First-principles data

DFT-r2SCAN gives AgCu5 (P4/mmm) a ρ of 9.455 g/cm^3, a mean nearest-neighbour (NN) spacing of 2.526 Å, an a-axis lattice constant of 2.656 Å, a unit-cell edge length c of 10.60 Å and a ⟨d_NN⟩ (Cu site, 12-fold coordination) of 2.584 Å. DFT-PBEsol predicts that CuAsTe (Pmn2₁) has a DOS within ~0.2 eV of E_F of 0.400 states/eV per atom, a Hill-averaged shear modulus G_H of 23.09 GPa, a Young's modulus (Voigt–Reuss–Hill average) of 63.15 GPa, a free-carrier plasma energy averaged over all directions of 4.447 eV, a ρ_0λ averaged over transport directions of 16.59 10⁻¹⁶ Ω m² and a VRH Poisson's ratio of 0.368. DFT-PBEsol gives Al₂AuZn₃ (R3̄m) (remark: without LO-TO splitting) a top zone-centre optical mode of 292 cm^-1. DFT-r2SCAN predicts that K₅PS (P4/mmm) has a ρ of 1.909 g/cm^3, a mean nearest-neighbour (NN) spacing of 3.270 Å, an a-axis lattice constant of 5.355 Å, a unit-cell edge length c of 7.841 Å and an average distance from the K site to its first coordination shell of 3.549 Å. As measured, unstrained AlN (P63mc) has a volume of 10.43 Å³/atom (diffraction). DFT-PBEsol predicts that AlN (Fm-3m) (+1% biaxial strain in the (001) plane) has a volume of 8.4 Å3/atom. DFT-PBEsol predicts that AgCd (P4/mmm) has a basal-plane ρλ of 8.762 10⁻¹⁶ Ω m² and a (ρλ)_c of 8.803 10⁻¹⁶ Ω m². DFT-r2SCAN gives Rb₂SeSO₅ (P1) (remark: without LO-TO splitting) a top zone-centre optical mode of 1112 cm^-1. HSE06+D3(BJ) predicts that Zr₃S₃SeTe₂ (Cm) has a computed minimum direct energy gap of 0.978 eV. In experiments on Mo (phase not stated), the band gap is 0 eV (a metal, no gap). DFT-HSE06 predicts that Mo (R3̄m) has a computed energy band gap of 0.00 eV. PBE0 predicts that GaSi₂HS (P3m1) has a computed minimum direct energy gap of 2.633 eV. DFT (LDA) predicts that SrZnP (C2/m) has a lowest q = 0 optical phonon frequency ν_opt (minus sign if imaginary) of 110.7 cm^-1. SevenNet-l3i5 (machine-learned potential) gives Nb3WO8 (Pm-3m) (+1.6% uniaxial strain along [111]) (remark: without LO-TO splitting) a top zone-centre optical mode of 561 cm^-1. DFT-PBEsol gives KHf2N3 (P-3m1) a bulk elastic modulus of 146 GPa. DFT-HSE06 gives Gd₂La₂O₃N (Pm) a volume of 15.9 Å3/atom. DFT-PBEsol predicts that cuprite (Cu₂O) (+3% uniaxial deformation along [110]) has a strain energy of 0.522 meV per atom and an axial stress under uniaxial loading (tensile positive) of 0.477 GPa. rVV10 gives Pb3Sb2S4Te2 (R-3m) (remark: doubtful: the gap is so narrow that the bands may be inverted) an electron band mass of 0.09 mₑ.